Simulation summary

We ran DFT-PBEsol on tetragonal Nb₅MoSn₂ in P-4m2, #115 (-3% biaxial strain parallel to (001)) and found that its mean atomic volume is 17.1 Å3/atom.
When spinel FeNi₂S₄ is calculated with SevenNet-l3i5 (machine-learned potential), the mean atomic volume is 14.7 Å3/atom. In the lab, it shows a volume of 15.14 Å³/atom (diffraction).